Calculated properties

Formula & Space group & Case & Method & Remark & Result & observed \\
\hline
tetragonal Ti3TaNb4Ru8 & #99 & at 4 gigapascals & r²SCAN & - & cell parameter a 3.044 Å; unit-cell parameter c 25.97 Å; volumetric mass density 10.38 g/cm3; average nearest-neighbour interatomic distance 2.663 Å; min. Ru–1NN distance 2.600 Å; largest Ru–ligand distance in the first coordination shell 3.364 Å & - \\
zinc-blende SiGe & #216 & -0.8% biaxial strain parallel to (001) & PET-MAD-S 1.6 (machine-learned potential) & - & atomic volume 21.2 Å³ per atom & - \\
Sc2GeHfO7 & Cm & - & GGA-PBE & - & formation enthalpy -3.00 eV atom⁻¹ & - \\
TiFe2Sn3Bi & Pnma & - & GGA-PBE & - & magnetic moment 0.00 μB/atom & - \\
monoclinic B12GeC2 & #8 & +2.4% strain applied along the [001] axis & HSE06@PBE & - & calculated energy band gap 2.92 eV & - \\
defect chalcopyrite CdGa2S4 & I-4 & -3% uniaxial strain along [100] & PET-MAD-S 1.6 (machine-learned potential) & - & atomic volume 22.6 Å³ per atom & unstrained CdGa2S4 (I-4): volume = 22.37 Å³/atom (diffraction) \\
rhombohedral Al2S3 & #167 & +3% equibiaxial strain in (0001), other strain components zero & PET-MAD-S 1.6 (machine-learned potential) & without LO-TO splitting & highest-frequency Γ mode without LO–TO splitting 394 1/cm & - \\
tetragonal In2PSb & #123 & - & MS2 & - & DOS within ~0.2 eV of EF 0.572 states/eV per atom; average band velocity magnitude at EF 7.287 10⁵ m/s & - \\
Al3P2As & P3m1 & -0.75% uniaxial strain along [0001] & GGA-PBEsol & - & calculated energy band gap 1.24 eV & - \\
oldhamite (CaS) & - & -1.5% biaxial strain parallel to (001) & optB88-vdW & - & atomic volume 22.4 Å³ per atom & unstrained CaS (Fm-3m): volume = 23.03 Å³/atom (diffraction) \\
orthorhombic NaLi2F3 & #71 & at 3 gigapascals & GGA-PBE & - & calculated energy band gap 7.52 eV & - \\
rhombohedral In5AlN6 & #146 & - & GGA-PBEsol & doubtful: the gap is so narrow that the bands may be inverted & electron effective mass 0.04 m_0 & - \\
GaAlAsSb & P3m1 & - & DFT-LDA & - & incompressibility 64 GPa & - \\
cubic AlGa3P4 & #215 & +3% equibiaxial strain in (001), other strain components zero & GLLB-SC & - & calculated energy band gap 2.36 eV & - \\
MgCr4O8 & F-43m & - & DFT-LDA & - & magnetic moment 0.77 μB/atom & - \\
GaAl2As3 & I-4m2 & on the lattice of GaAl2P3 & PET-OMat-S (machine-learned potential) & - & incompressibility 108 GPa & - \\
monoclinic In8P5As3 & #6 & - & r2SCAN+rVV10 & - & electron effective mass 0.04 m_0 & - \\
trigonal WMoN2 & #164 & - & GGA-PBE & - & DOS within ~0.2 eV of EF 0.435 states/eV per atom; average band velocity magnitude at EF 7.384 10⁵ m/s & - \\
hexagonal InGaTe3 & #194 & - & GGA-PBEsol & - & atomic volume 31.4 Å³ per atom & - \\
W3HfO8 & P2/m & - & GGA-PBE & - & calculated energy band gap 0.00 eV & - \\
Tl3I2Br & P-6m2 & - & GGA-PBE & - & electron effective mass 0.27 m_0 & - \\
AlCl3 & - & atomically thin sheet & DFT-LDA & without LO-TO splitting & highest-frequency Γ mode without LO–TO splitting 502 1/cm & - \\
tetragonal Ba2AsNbO6 & #123 & - & RPBE & - & calculated energy band gap 0.00 eV & - \\
ilmenite-type MnNiO3 & - & +1.6% biaxial strain parallel to (0001) & GGA-PBEsol & - & cell parameter a 4.929 Å; unit-cell parameter c 13.18 Å; volumetric mass density 5.809 g/cm3; average nearest-neighbour interatomic distance 1.897 Å; min. Mn–1NN distance 1.881 Å; largest Mn–ligand distance in the first coordination shell 1.949 Å & unstrained MnNiO3 (ilmenite, R-3): a = 4.905 Å (298 K) \\